Calculated properties

[WC] Al3As2Sb [Imm2]: theoretical minimum direct band gap = 0.985 eV
[GW (G₀W₀@PBE)] SiSn [P63mc]: theoretical minimum direct band gap = 0.597 eV
[HSE06 hybrid DFT] SnSiGe2 [P-4m2], uniaxial strain ε = +2.4% along [001]: theoretical minimum direct band gap = 0.356 eV
[r²SCAN0] cubic gallium arsenide, biaxially strained by -2% in the (001) plane: theoretical minimum direct band gap = 1.922 eV; vs expt.: unstrained GaAs (cubic, F-43m): band gap = 1.42 eV (direct)
[PBE+D3(BJ)] MgZnSi2O6 [R3]: theoretical minimum direct band gap = 4.857 eV
[WC] InTe, sheet: theoretical minimum direct band gap = 1.758 eV
[PBEsol+D3(BJ)] gray selenium, uniaxial strain ε = -0.75% along [11-20] (remark: doubtful: it relaxed to a cell whose proportions differ from the given one's by over 8%): theoretical minimum direct band gap = 0.126 eV; vs expt.: unstrained Se (P3221): smallest direct gap = 1.95 eV (at an unstated temperature)
[GW (G₀W₀@PBE)] InAlN2 [P3m1], +1.5% uniaxial strain along [0001], other dimensions held: theoretical minimum direct band gap = 1.522 eV; vs expt.: Al0.5In0.5N (alloy, wurtzite, P63mc): optical gap = 2.56 eV (film, sputtered on sapphire, degenerate n-type 10^20-10^21 cm-3, Burstein-Moss shifted)